* 4Hb-tantalum disulfide: rVV10 volume 20 Å³/atom [lab value: TaS2 (Fmm2): volume 35.06 Å³/atom (diffraction)]
* triclinic Be2Zn3CdSe4Te2 (space group P1): r2SCAN volume 23 Å³/atom
* PtPbF6 (space group R-3): r²SCAN+rVV10 volume 15 Å³/atom
* Ni2AgCuIn2 (space group P3m1), -1% biaxial strain in the (11-20) plane: r2SCAN volume 15 Å³/atom
* tetragonal K2HgSiSe4 (space group I-42m), -1.2% uniaxial strain along [001]: LDA volume 25 Å³/atom
* rhombohedral BaIrBr6 (space group R-3m): LDA volume 27 Å³/atom
* trigonal TiMoNi2Zn2 (space group P-3m1): HSE06 volume 13 Å³/atom
* tetragonal Mg5Zn2O7 (space group I4/mmm), at 10 GPa: r2SCAN volume 9 Å³/atom
* monoclinic VNi (space group P21/m), +1.6% uniaxial strain along [010]: r2SCAN volume 12 Å³/atom
* trigonal InAlMo2O8 (space group P-3m1), -0.5% biaxial strain in the (0001) plane: TPSS volume 17 Å³/atom
* monoclinic ZnAl2GeN4 (space group Pm): LDA volume 11 Å³/atom
* Nb3MoRu2 (space group Cmmm): PET-OMAD-S (machine-learned potential) volume 16 Å³/atom
* tetragonal ScRhAu2 (space group P4/mmm), -1.5% uniaxial strain along [110]: mBEEF volume 16 Å³/atom
* Ag2Ga2S3Te (space group C2): PBEsol volume 23 Å³/atom
* trigonal InSiS3 (space group P-31m), +0.5% biaxial strain in the (0001) plane: PET-MAD-S 1.6+D3(BJ) (machine-learned potential) volume 22 Å³/atom
* monoclinic Li2CaThTe4 (space group P2/m): r²SCAN+SOC volume 31 Å³/atom
* CaPdSi (space group P4/nmm): HSE06 volume 21 Å³/atom
* orthorhombic AgTlTe (space group Pnma): SevenNet-l3i5 (machine-learned potential) volume 29 Å³/atom [lab value: volume 27.63 Å³/atom (diffraction)]
* monoclinic Ba2Ca2IBr7 (space group Cm): PET-OMat-S+D3(BJ) (machine-learned potential) volume 38 Å³/atom
* HfRuIrAl (space group F-43m), +2% uniaxial strain along [111]: HSE06 volume 15 Å³/atom
* ZnSnO3 (space group Amm2): revTPSS volume 17 Å³/atom
* monoclinic Zn4Sn2TeSe5 (space group C2/m): HSE06 volume 22 Å³/atom
* rhombohedral GaAlN2 (space group R3m), +1% biaxial strain in the (10-10) plane: PET-OMat-S (machine-learned potential) volume 11 Å³/atom
* orthorhombic RbAuS (space group Cmcm): MACE-MPA-0 (machine-learned potential) (remark: doubtful: it relaxed to a cell whose proportions differ from the given one's by over 8%) volume 33 Å³/atom [lab value: volume 29.63 Å³/atom (diffraction)]